Simulation summary

PBEsol predicts that the (0001) ilmenite-type MgGeO3 surface (film thickness 9.2 Å) has a mean distance to the nearest neighbour of 1.903 Å, a distance between the film's outermost nuclei of 7.391 Å and a shortest distance between two atoms of 1.855 Å. optB88-vdW predicts that a two-dimensional (2D) nanosheet of NbSnS4 (P2/m) (N = 2 layers) has a work function of 6.18 eV. r2SCAN predicts that alpha-La3Al11 has a density of states within about 0.4 eV of the Fermi level of 0.347 states/eV per atom. PBEsol gives a neutral Ge vacancy (site 2 of 2) in GeSi2N4 (Pm) (28-atom cell) (remark: doubtful) a largest spin moment on one atom of 0.673 μB. rVV10 predicts that a two-dimensional (2D) nanosheet of SnBiSbTe4 (R3m) (N = 2 layers) (remark: doubtful) has an ionization potential of 5.07 eV. LDA predicts that α-quartz GeO2 (P3221) has a lattice constant a of 4.877 Å and a lattice constant c of 5.642 Å. Experimentally, GeO2 (P3221) has a = 4.982, c = 5.659 Å (hexagonal). LDA predicts that a two-dimensional (2D) nanosheet of theophrastite (H2NiO2) (1 monolayer) has an electron effective mass of 2.04 m_e. GLLB-SC gives ZnSiN2 (R3m) a calculated smallest direct gap of 1.843 eV. MS2 predicts that AlAg (P4/mmm) (remark: doubtful: it includes the strain energy of another functional's geometry) has an energy of mixing from Ag and Al in the Fm-3m structure of -38.63 meV/atom. rev-vdW-DF2 predicts that a two-dimensional (2D) nanosheet of 4H-GaSe (N = 3 layers) has an ionization potential of 5.50 eV. Experimentally, GaSe (phase not stated) has an ionisation energy of 5.4 eV. SevenNet-l3i5+D3(BJ) (machine-learned potential) gives CaZrO3 (I4/mcm) a volume of 13.4 Å³/atom. Experimentally, CaZrO3 (Pm-3m) has a volume of 12.99 Å³/atom (diffraction). PBEsol gives a nitrogen dopant on an oxygen site in ZnO (Imm2) (-4.5% equibiaxial strain parallel to (110), N doping level 25%) (remark: doubtful) a net spin moment of the cell of 0.221 μB and a largest spin moment on one atom of 0.078 μB. LDA gives Hg substituting for In in InGa3Se3S (P3m1) (1 in 4) (remark: doubtful: it includes the strain energy of another functional's geometry) a substitution energy of 1.27 eV. PW91 predicts that the (110) tetragonal AgGaS2 surface (film thickness 10.2 Å) has an ionization potential of 6.00 eV. PBE predicts that a gallium dopant on a silicon site (site 6 of 7) in Ge3Si7 (Cm) (substituted fraction x = 1/21) (remark: doubtful) has a substitution energy of 0.45 eV. optB86b-vdW predicts that a thin (010)-oriented layer of CoFe (parent-cubic {110} orientation, thickness of about 8 Å, with replacement of the outermost iron by manganese) has a magnetic moment of 2.26 μB/atom.